When Hf2TiS6 (space group C2/m) (+2% biaxial strain in the (001) plane) is calculated with r2SCAN+D3(BJ), the calculated direct band gap is 0.759 eV.
When LiO (space group P-62m) is calculated with PBEsol, the cell volume per atom is 8.3 A^3/atom. In experiments on LiO (P63/mmc), the volume is 8.47 Å³/atom (diffraction).
When ScBN2 (space group P-6m2) is calculated with rVV10, the ΔEf is 0.23 eV atom⁻¹.
We ran PBEsol on 10H-ZnS (space group P63mc) and found that its cell parameter a is 3.786 angstrom, its unit-cell parameter c is 30.93 angstrom, its mass density is 4.214 g/cm^3, its average distance from each atom to its closest neighbor is 2.318 angstrom, its shortest center-to-vertex distance in the S coordination polyhedron is 2.318 angstrom and its maximum first-shell S–neighbour separation r_max is 2.323 angstrom. When it is measured, a = 3.824, c = 31.2 Å (wurtzite 10H). When ZnS (phase not stated) is measured, the density is 4.09 g/cm³ (Irtran 2).
We ran r2SCAN on Ni3Cu3Sn2 (space group R-3m) and found that its density of states within about 0.2 eV of the Fermi energy is 0.435 states/eV per atom.
We ran PBE on ScNaF4 (space group R-3m) (+2.4% strain applied along the [0001] axis) and found that its cell parameter a is 3.759 angstrom, its unit-cell parameter c is 18.92 angstrom, its mass density is 3.098 g/cm^3, its average distance from each atom to its closest neighbor is 2.158 angstrom, its shortest center-to-vertex distance in the F coordination polyhedron is 2.019 angstrom and its maximum first-shell F–neighbour separation r_max is 2.676 angstrom.
When GaAlNAs (space group R3m) (under uniaxial strain of +1% in the [0001] direction, other dimensions fixed) is calculated with PBE, the average distance from each atom to its closest neighbor is 2.118 angstrom, the shortest center-to-vertex distance in the Ga coordination polyhedron is 2.008 angstrom and the maximum first-shell Ga–neighbour separation r_max is 2.008 angstrom.
We ran PBE+D3 on monoclinic InSe (under uniaxial strain of +2.25% in the [010] direction, other dimensions fixed) and found that its strain energy is 2.954 meV atom⁻¹ and its axial stress under uniaxial loading (tensile positive) is 1.522 GPa.
When In3P2As (space group Pmm2) (-1% isotropic strain within the (001) plane) is calculated with PET-OMat-S+D3(BJ) (machine-learned potential), the strain energy is 1.292 meV atom⁻¹ and the avg. in-plane stress (+ = tension) is -0.790 GPa.
We ran CHGNet 0.3.0+D3(BJ) (machine-learned potential) on ordered ZrGe0.5Si0.5O4 (space group P3) (-1.5% strain applied along the [11-20] axis) and found that its strain energy is 0.529 meV atom⁻¹ and its axial stress under uniaxial loading (tensile positive) is -0.394 GPa.
When TlGaSeTe (space group P4/mbm) is calculated with MACE-MPA-0 (machine-learned potential), the cell volume per atom is 30.5 A^3/atom.
When CdSnO2 (space group P4mm) (P = 2 GPa) is calculated with CHGNet 0.3.0+D3(BJ) (machine-learned potential) (remark: doubtful: it relaxed to a cell whose proportions differ from the given one's by over 8%), the cell volume per atom is 14.9 A^3/atom.
When ordered K0.5Na1.5Ga3 (space group I4mm) (P = 1.5 GPa) is calculated with LDA, the cell volume per atom is 21.9 A^3/atom.
We ran PBEsol on a nanosheet of Ge3Si3P4As2 (strained +4% along both in-plane axes) (remark: doubtful) and found that its E_vac − E_CBM is 4.22 eV.
When WS2 (space group P6_3/mmc) (-1% isotropic strain within the (0001) plane) is calculated with LDA, the cell volume per atom is 16.8 A^3/atom. In experiments on unstrained WS2 (P63/mmc), the volume is 17.68 Å³/atom (diffraction).
We ran PBE on W2Al (space group P4_2/mnm) and found that its lowest ω_opt(Γ) (< 0 if imaginary) is 50.43 1/cm.